Q: What does r2SCAN+D3(BJ) give for rhombohedral ordered In0.8Ga0.2As0.6Sb0.4 in R3m (at 3 GPa)?
A: The average volume per atom is 28 Å³/atom.

Task: estimate the DFT (PBEsol) result for orthorhombic ClCs2I3Mg in Immm.
Answer: ΔEf -1.7 eV atom⁻¹

Q: What does PBEsol+SOC give for SrZn2N2 in P-3m1?
A: The calculated energy band gap is 0.5 eV.
Measurements on it find a band gap of 1.6 eV (powder).

Q: What does PBEsol+D3 give for BaSi2 in P4332 (+1.5% uniaxial strain along [001])?
A: The average volume per atom is 25 Å³/atom.
In the lab, unstrained BaSi2 (P-3m1) shows a volume of 25.20 Å³/atom (diffraction).

Task: estimate the HSE06 hybrid DFT result for tetragonal TiNiIn5 intermetallic in P4/mmm.
Answer: bulk elastic modulus 84 GPa

Task: estimate the rMS-RPBEl result for trigonal B2In2PSb3 in P3m1.
Answer: ΔEf 0.3 eV atom⁻¹

Q: What does r2SCAN+rVV10 give for trigonal SSeTe4Zr3 in P3m1 ((0001) plane strained biaxially by +2%, remaining dimensions unchanged)?
A: The lowest zone-center optical phonon frequency (negative if imaginary) is 17.31 1/cm.

Task: estimate the HISS result for orthorhombic WMoIrCo intermetallic in Pmmm (ε_biax = +1.2% in the (001) plane).
Answer: density of electronic states g(E) within roughly 0.2 eV on either side of the Fermi level 0.342 states/eV per atom, ⟨vF⟩ 8.381 10⁵ m/s, E_strained − E_unstrained 7.610 meV/atom and average in-plane stress (tensile positive) 7.541 GPa

Q: What does r2SCAN+rVV10 give for rhombohedral lanthanum ferrite in R-3c?
A: The average volume per atom is 12 Å³/atom.
Experiment gives LaFeO3 (Pnma) a volume of 12.14 Å³/atom (275 K, diffraction).

Task: estimate the r2SCAN meta-GGA result for rhombohedral bismuth sulfide (Bi2S3) in R-3c.
Answer: average volume per atom 28 Å³/atom
Experiment gives Bi2S3 (Pnma) a volume of 25.11 Å³/atom (diffraction).

Q: What does r2SCAN+D4 give for tetragonal CsAgI2 (cesium silver iodide) in P4/nmm (remark: without LO-TO splitting)?
A: The top zone-centre optical mode is 132 1/cm.

Task: estimate the HSE06 hybrid DFT result for triclinic ordered AgHgScTe0.5S2.5 in P1.
Answer: density 5.236 g/cm³, mean distance to the closest neighbouring atom 2.500 Å, lattice constant a 7.239 Å, length of lattice vector b 7.264 Å, length of lattice vector c 7.305 Å and average Ag-site bond length (4 nearest neighbors) 2.640 Å

Q: What does DD-r2SCANH give for monoclinic Al3BNP3 in Cm (at 6 GPa)?
A: The calculated energy band gap is 1.0 eV.

Task: estimate the PBEsol+DMFT result for cubic Ti6ZnAl intermetallic in Pm-3.
Answer: calculated energy band gap 0.0 eV

Q: What does DFT-LDA give for CaPd2Ga3 in P6/mmm?
A: The ΔEf is -0.7 eV atom⁻¹.

Task: estimate the DFT-LDA result for t-hafnium oxide.
Answer: average volume per atom 10 Å³/atom
When HfO2 (P21/c) is measured, the volume is 11.53 Å³/atom (diffraction).